Compound	Space group	System	Functional	Remark	Result	expt.
Pd3Au5	I4/mmm, #139	-	GGA-PBE	-	density of states within about 0.2 eV of the Fermi level 0.438 states/eV per atom	-
Pb4ZnS4Se	Cm, #8	-	GGA-PBEsol	-	volume 25.6 Å³ per atom	-
NiRu	P4/mmm, #123	using the NiFe cell parameters	GGA-PBE	-	lowest optical phonon at the zone centre (negative if imaginary) 213.0 cm⁻¹	-
Co2Pd3Ni3Ge8	Pm, #6	(100) in-plane biaxial strain of +1.6%	GGA-PBEsol	-	density of states within about 0.4 eV of the Fermi level 0.404 states/eV per atom	-
Ca3ZnO4	P4/mmm	-	SevenNet-l3i5 (machine-learned potential)	-	volume 13.2 Å³ per atom	-
Mg3SSe2	I-4m2, #119	-	r²SCAN	-	elastic constant C33 65.84 GPa; elastic constant C44 27.86 GPa; Poisson's ratio (Hill average) 0.341; longitudinal speed of sound in a polycrystal 5.191 km/s; transverse speed of sound in a polycrystal 2.552 km/s; elastic Debye temperature 292.0 K	-
Sr2TiMnO6	P4/mmm, #123	(001) in-plane biaxial strain of -1.6%	SCAN	not the ground state	magnetic moment 0.30 μB per atom	-
Pt3SSe5	P3m1, #156	-1.5% strain applied along the [11-20] axis	PBE+D3(BJ)	-	theoretical band gap 0.00 eV	-
TiAg	P4/nmm, #129	-	GGA-PBEsol	-	density of states within about 0.2 eV of the Fermi level 0.564 states/eV per atom; mean Fermi velocity 4.146 10⁵ m/s	-
AlB7N8	Imm2	-	r²SCAN+D3(BJ)	-	theoretical band gap 2.66 eV	-
Li2MnCl4	Cmmm, #65	-	PET-OMat-S (machine-learned potential)	-	formation energy -1.68 eV per atom	-
NbMoAl4	F222	at 10 GPa	MACE-MPA-0 (machine-learned potential)	-	volume 15.1 Å³ per atom	-
TaWN2	Pmm2, #25	+1.5% (001) biaxial strain, out-of-plane dimension fixed	r²SCAN	-	mean distance to the nearest neighbour 2.219 Å; shortest distance from W to its first shell of neighbours 2.214 Å; longest distance from W to its first shell of neighbours 2.244 Å	-
Pb3ZrTi2O9	Pm, #6	-	SCAN	doubtful	hole mass (harmonic mean over directions) 0.533 m_e	-
Ga4Al4P7As	P3m1	+0.5% uniaxial strain along [0001]	PBE0@PBE	-	theoretical band gap 2.51 eV	-
Ni9Ga3C	P4/mmm, #123	(001) in-plane biaxial strain of +0.75%	GGA-PBE	-	lattice constant a 3.750 Å; lattice constant c 10.49 Å; density 8.430 g/cm³; mean distance to the nearest neighbour 2.249 Å; shortest distance from Ni to its first shell of neighbours 1.851 Å; longest distance from Ni to its first shell of neighbours 2.652 Å	-
Ti3Co3Ge2Si	P-6, #174	external pressure of 12 GPa	GGA-PBEsol	-	volume 12.3 Å³ per atom	-
TiMo3N2	Imm2, #44	(001) in-plane biaxial strain of +2%	r²SCAN	-	density of states within about 0.2 eV of the Fermi level 0.396 states/eV per atom	-
BC2N	P2221, #17	(010) in-plane biaxial strain of -1.6%	GGA-PBEsol	-	lowest optical phonon at the zone centre (negative if imaginary) 693.3 cm⁻¹; mean electronic relative permittivity 5.630	-
tetragonal SrC2	I4/mmm, #139	+1.5% strain applied along the [110] axis	r²SCAN	-	theoretical smallest direct gap 2.795 eV	-
CsBa2PBr2	P-6m2	-	LDA	-	lowest optical phonon at the zone centre (negative if imaginary) 38.61 cm⁻¹	-
ZrW3Si4	Cmc21, #36	-	r²SCAN	-	density of states within about 0.4 eV of the Fermi level 0.518 states/eV per atom	-
SiO2	P6222, #180	-4.5% strain applied along the [1-100] axis	PET-OMAD-S (machine-learned potential)	-	energy relative to the unstrained cell 9.892 meV/atom; uniaxial stress, positive in tension -4.881 GPa	-
YAlO3	Imma, #74	-	PBEsol+D3(BJ)-ATM	-	hole mass (harmonic mean over directions) 0.965 m_e; shear modulus (Hill average) 105.6 GPa; Young's modulus (Hill average) 270.8 GPa; energy relative to the R-3c structure -1.76 meV/atom; Poisson's ratio (Hill average) 0.282	-
MgSn2Cd2S5	Imm2	+1.6% biaxial strain in the (010) plane	PET-OMat-S (machine-learned potential)	-	energy relative to the unstrained cell 4.220 meV/atom; mean in-plane stress, positive in tension 1.845 GPa	-
chalcopyrite CuAlS2	I-42d, #122	+1% strain applied along the [001] axis	PET-OMat-S+D3(BJ) (machine-learned potential)	-	volume 18.1 Å³ per atom	unstrained CuAlS2 (I-42d): volume = 18.38 Å³/atom (diffraction)
In2Ga2P3As	Pmm2	-	LDA	-	volume 23.0 Å³ per atom	-
SO6I2	C2/c, #15	-	PBE+D3(BJ)	-	volume 16.6 Å³ per atom	-
Hf2TiVN4	P4mm	at 8 GPa	GGA-PBEsol	-	volume 10.0 Å³ per atom	-
WMoS2Se2	P3m1, #156	(0001) in-plane biaxial strain of +2%	GFN1-xTB (tight binding)	-	lowest optical phonon at the zone centre (negative if imaginary) 13.33 cm⁻¹	-
K2BiNbO6	Fm-3m, #225	-	MACE-MPA-0 (machine-learned potential)	-	shear modulus (Hill average) 84.77 GPa; Young's modulus (Hill average) 206.5 GPa; elastic constant C11 274.6 GPa; elastic constant C12 45.92 GPa; elastic constant C44 69.27 GPa; Poisson's ratio (Hill average) 0.218	-
Ti3O5	C2/m	+1% biaxial strain in the (100) plane	GFN1-xTB (tight binding)	-	theoretical band gap 0.00 eV	unstrained Ti3O5 (C2/m): band gap = 0.14 eV